Simulation summary

RbAg₃Cl₆ (space group Cmmm)
functional: OFR2
remark: doubtful: it includes the strain energy of another functional's geometry
formation energy: -0.8 eV per atom

AgCrP₂S₆ (space group P2/c)
functional: rev-vdW-DF2
remark: not the ground state
volume: 20 A^3/atom
observed: volume = 20.32 Å³/atom (diffraction)

Sc₂RuPd (space group Fm3̄m)
functional: PBEsol
single-crystal elastic constant C44: 58.14 GPa
polycrystalline Poisson's ratio ν (Hill average): 0.328
longitudinal acoustic velocity (polycrystalline average): 5.413 km s⁻¹
transverse acoustic velocity vT in polycrystalline form: 2.737 km s⁻¹
θD^el: 359.0 K

Sr₂FeCuP₂ (space group P6̄m2)
functional: r2SCAN
remark: not the ground state
DOS near EF (about ±0.2 eV): 0.567 states/eV per atom
degree of spin polarisation around EF: -60.76 %
G_VRH: 42.88 GPa
Hill-averaged Young's modulus: 105.9 GPa
single-crystal elastic constant C11: 145.6 GPa
single-crystal elastic constant C12: 44.35 GPa

BaBiSbO₆ (space group P312)
functional: PBEsol
remark: doubtful: two programs disagree under PBEsol
direction-averaged hole mass mh (harmonic mean): 4.361 m0

Pb₂ZrSnO₆ (space group Pmm2), (001) plane strained biaxially by +1%
functional: DD-RSH-CAM
remark: doubtful: the k-points may have missed a band edge, or a crossing of bands
theoretical energy gap: 4.6 eV

VCo₄Ga₃ (space group Cmcm), external pressure of 5 GPa
functional: PBEsol
net spin moment: 0.3 μ_B/atom

ScAl₆BSb₈ (space group P3m1)
functional: PBEsol
remark: without LO-TO splitting
highest Γ-point phonon frequency: 524 cm^-1

Ni₇Sb (space group Fm3̄m)
functional: rSCAN
DOS near EF (about ±0.2 eV): 1.150 states/eV per atom
degree of spin polarisation around EF: -65.17 %
largest on-site spin moment: 0.851 μB

Pb3Sn2MgS6 (space group C2/m)
functional: r2SCAN
transverse acoustic velocity vT in polycrystalline form: 1.821 km s⁻¹
θD^el: 207.9 K

AgAu3Al4O8 (space group R-3m)
functional: HSE06
θD^el: 445.5 K

MgCoGe (space group P4/nmm)
functional: PBEsol
single-crystal elastic constant C33: 165.9 GPa
single-crystal elastic constant C44: 39.10 GPa
polycrystalline Poisson's ratio ν (Hill average): 0.281
longitudinal acoustic velocity (polycrystalline average): 5.437 km s⁻¹
transverse acoustic velocity vT in polycrystalline form: 2.998 km s⁻¹
θD^el: 402.9 K

FeCu₂Al₄ (space group R3̄m), R3̄m ordering, 100% unlike pairs
functional: r2SCAN
unit cell dimension a: 4.080 Å
c: 19.73 Å
D_calc: 5.094 g/cm^3
average nearest-neighbor distance ⟨dNN⟩: 2.444 Å

CoFe₈Pt₃ (space group P2/m)
functional: HSEsol
theoretical energy gap: 0.0 eV

molybdenite (MoS₂) (space group P6₃/mmc), external pressure of 2 GPa
functional: PBEsol+DMFT
largest lasting magnetic moment of any d shell in the paramagnetic regime: 0.085 μB
maximum short-time (τ = 0) d-shell moment: 1.724 μB

C49 HfGe₂, uniaxial strain ε = +1% along [001]
functional: CHGNet 0.3.0 (machine-learned potential)
volume: 18 A^3/atom
observed: unstrained HfGe2 (Cmcm): volume = 18.03 Å³/atom (diffraction)